Within PBEsol, orthorhombic SnPb2SSe2 (space group Immm) (uniaxial strain ∥ [100]: -0.75%) is found to have a longest distance from Se to its first shell of neighbours of 3.062 Å and a mean transverse strain of 0.245 %. Within CHGNet 0.3.0 (machine-learned potential), GeSi7 (space group R3m) (-2% biaxial strain in the (0001) plane) is found to have a volume of 20 Å³/atom. orthorhombic Ge3CO8 (space group Cmmm) was studied in PBEsol, where its density equals 5.641 g/cm³, its mean distance to the nearest neighbour equals 1.756 Å, its lattice constant a equals 6.173 Å, its lattice constant b equals 6.245 Å, its lattice constant c equals 5.466 Å and its mean distance from the Ge site to its 6 nearest neighbours equals 1.896 Å. Within HSEsol, BaBiO2Cl (space group Cmcm) (+2% biaxial strain in the (001) plane, other dimensions held) is found to have a calculated smallest direct gap of 4.394 eV. Measurements on unstrained BaBiO2Cl (Cmcm) find a band gap of 3.71 eV (powder, UV-vis diffuse reflectance). Within PBE+D3(BJ), HgNSe3 (space group C2/m) is found to have a density of 6.990 g/cm³, a mean distance to the nearest neighbour of 2.055 Å, a lattice constant a of 6.149 Å, a lattice constant b of 10.73 Å, a lattice constant c of 6.736 Å and a β of the conventional cell of 105.1 °. orthorhombic TiHfSrBaO6 (space group Pmmm) (uniaxial strain ∥ [001]: +1.5%) was studied in PBE, where its volume equals 14 Å³/atom. HgNiF4 (space group P21/c) was studied in r2SCAN, where its largest spin moment on one atom equals 1.750 μB. Within PET-OMat-S (machine-learned potential), cubic In (indium metal) (space group Pm-3m) is found to have a volume of 30 Å³/atom. As measured, In (I4/mmm) has a volume of 25.49 Å³/atom (diffraction). Within PBEsol, rock-salt InP (space group Fm-3m) (remark: without LO-TO splitting) is found to have a highest zone-center phonon frequency of 174 cm-1. Experiment gives InP (F-43m) a highest zone-centre phonon of 304 cm⁻¹ (at room temperature, by Raman scattering, on a single crystal). Within PBE+U, trigonal Cr4FeSr5O14 (space group P-3m1) is found to have a formation energy of -2.6 eV/atom. Within TPSS, rhombohedral MoZrN2 (space group R-3m) is found to have a density of states within about 0.2 eV of the Fermi level of 0.520 states/eV per atom and a mean Fermi velocity of 4.824 10⁵ m/s. Within PBE, MoNb2N3 (space group P-3m1) is found to have a density of states within about 0.2 eV of the Fermi level of 0.575 states/eV per atom. Within PBEsol, tetragonal Al2GaInN4 (space group P-42m) is found to have a calculated band gap of 1.9 eV. orthorhombic SnSi2CGe2 (space group Imm2) (uniaxial strain ∥ [010]: +2.4%) was studied in LDA, where its volume equals 19 Å³/atom. B2 ruthenium monoaluminide (uniaxial strain ∥ [001]: +2.4%) was studied in PBE, where its calculated band gap equals 0.0 eV. Experimentally, unstrained RuAl (Pm-3m) has a band gap of 0 eV (metallic, no gap). Within PET-OMat-S (machine-learned potential), trigonal Mo2Nb3ZrC3 (space group P3m1) is found to have a volume of 14 Å³/atom. monoclinic ZrGe2SiO8 (space group C2/m) was studied in LDA, where its lattice constant a equals 8.682 Å, its lattice constant b equals 5.910 Å, its lattice constant c equals 4.446 Å, its density equals 5.719 g/cm³, its mean distance to the nearest neighbour equals 1.832 Å and its β of the conventional cell equals 92.03 °. rhombohedral ScGa3O6 (space group R32) was studied in MACE-MPA-0+D3(BJ) (machine-learned potential), where its transverse speed of sound in a polycrystal equals 3.801 km/s and its elastic Debye temperature equals 582.4 K. monoclinic TiZrPb2Se6 (space group Cm) was studied in PBEsol (remark: without LO-TO splitting), where its highest zone-center phonon frequency equals 346 cm-1. TiAs (space group Fm-3m) (on the lattice of ZrAs) was studied in PBEsol, where its elastic constant C44 equals 37.33 GPa. Within PBE, orthorhombic Ta2O5 (ditantalum pentoxide) (space group Cmmm) (under biaxial strain of +4.5% in the (001) plane) is found to have a volume of 15 Å³/atom. Experimentally, unstrained Ta2O5 (Pmmm) has a volume of 12.73 Å³/atom (diffraction). Within PBEsol, HfNb2WN4 (space group Pmm2) (+1.5% biaxial strain in the (001) plane) is found to have a longest distance from Nb to its first shell of neighbours of 2.244 Å and a strain normal to the (001) plane of -0.906 %. Within GW (G₀W₀@PBE), LiBaCl3 (space group Pm-3m) is found to have a calculated band gap of 6.5 eV. A sheet of MoTe4Br (uniaxially strained in-plane by -1%, normal to a shortest lattice vector) was studied in PBEsol, where its energy relative to the unstrained cell equals 0.172 meV/atom and its uniaxial stress, positive in tension equals -0.121 N/m.